Simulation summary

compound & space group & method & formation energy per atom [eV per atom] & experiment \\
\hline
CsBr3 (cesium tribromide) & P6_3/mmc & HSE06+D3 & -1.0 & CsBr3 (Pnma): formation enthalpy = -432.6 kJ/mol (298.15 K, National Bureau of Standards evaluation of measurements) \\